CoMn₃Nb₂ in R-3m by SevenNet-0 (machine-learned potential) => volume per atom 13 Å3/atom
stannite HgCu₂SiTe₄, at 1 GPa by MACE-MPA-0 (machine-learned potential) => volume per atom 29 Å3/atom
Zn₇Ta in Fm-3m by PET-OMAD-S (machine-learned potential) => volume per atom 15 Å3/atom
ordered GeSe₀.₂₅Te₀.₇₅ in Pm, at 4 GPa by PET-MAD-S 1.6 (machine-learned potential) => volume per atom 24 Å3/atom
PbSnSe2 in Amm2 by rev-vdW-DF2 => volume per atom 28 Å3/atom
Mo3Pt5 in P4/mmm by BEEF-vdW => volume per atom 16 Å3/atom
NiCo₃ in P-6m2, at 16 GPa by EAM (force field) => volume per atom 10 Å3/atom
CrVAl in I4mm by r2SCAN => volume per atom 13 Å3/atom
V₃HfO₆ in R-3 by r2SCAN => volume per atom 12 Å3/atom
Sn₂Li₂La₃ in Immm, +1.2% biaxial strain in the (001) plane by r2SCAN => volume per atom 30 Å3/atom
C₂ClNO in P-1, at 0.5 GPa by PBEsol+D3(BJ) => volume per atom 15 Å3/atom
In2GeS in Fdd2 by r2SCAN => volume per atom 28 Å3/atom
GeC in P6₃/mmc by r2SCAN+rVV10 => volume per atom 16 Å3/atom
Ag5Al3 in P3m1 by HSE06 => volume per atom 17 Å3/atom
RhCuCo₄Ti₂ in P4/mmm by PBEsol => volume per atom 12 Å3/atom
orthorhombic TiLaO₃, +1.6% uniaxial strain along [001] by r2SCAN => volume per atom 12 Å3/atom; vs measured: unstrained TiLaO3 (Pnma): volume = 12.52 Å³/atom (diffraction)